Compound & Symmetry & lab value & Functional & Mean atomic volume [Å^3/atom] \\
\hline
MnFe3Co4 & Im-3m & - & r2SCAN & 12 \\
UIrSn & P-62m & - & r2SCAN & 21 \\
C16H14N2O & P-1 & - & r²SCAN+rVV10 & 9 \\
L12 Pt3Ag & Pm-3m & volume 14.83 Å³/atom (diffraction) & r2SCAN & 16 \\
Hf2RhGe & P2_1/m & - & r2SCAN & 18 \\
K2ThNpO6 & Fm-3m & - & r2SCAN & 17 \\
NpTaO5 & C2/c & - & r2SCAN & 14 \\
LaHgSi & Cmcm & - & r2SCAN & 25 \\
Ti2AlB6 & P6/mmm & - & r2SCAN & 9 \\
Mg8Rh2Cu & C2/m & - & r2SCAN & 18 \\
ZrRuGe2 & Pbam & - & r2SCAN & 16 \\
Ti4Ni2C & Fd-3m & - & r2SCAN & 13 \\
Sr2AlSn3 & Cm & - & r2SCAN & 30 \\
La4PtSi3 & Pmm2 & - & r2SCAN & 26 \\
Cd2Br3Cl & Pm & - & r²SCAN+rVV10 & 28 \\
K2U2HfTe6 & C2/m & - & r²SCAN+rVV10 & 37 \\
Ag2In3Sn4 & C2/m & - & r2SCAN & 25 \\
KEuBeF6 & P2_1/m & - & r2SCAN & 14 \\
Sr3La4Se8 & C2/m & - & r²SCAN+rVV10 & 31 \\
Mg2Pd5P2 & P4/mmm & - & r2SCAN & 15 \\
Sc2ZrRh & Imm2 & - & r2SCAN & 20 \\
AsPSe3 & Ima2 & - & r²SCAN+rVV10 & 39 \\
In5Sn7 & Pmm2 & - & r2SCAN & 27 \\
Ac3AgSiS7 & P63 & - & r2SCAN & 25 \\
CoTe2O5 & Pnma & - & r²SCAN+U & 15 \\
C15H14N4O & P2_1 & - & r²SCAN+rVV10 & 10 \\
NaSr2CeS4 & P2/m & - & r²SCAN+rVV10 & 26 \\
Tl2MgGeSe4 & I-42m & - & r²SCAN+rVV10 & 27 \\
CaBeB2O5 & P21/c & volume 9.16 Å³/atom (diffraction) & r2SCAN & 9 \\
Ca3Cu3(AsO4)4 & P21/c & volume 12.87 Å³/atom (diffraction) & r2SCAN & 13 \\
Sc5Ni4Rh & P4/mmm & - & r2SCAN & 16 \\
SrMgAuGe2 & I-4m2 & - & r2SCAN & 22 \\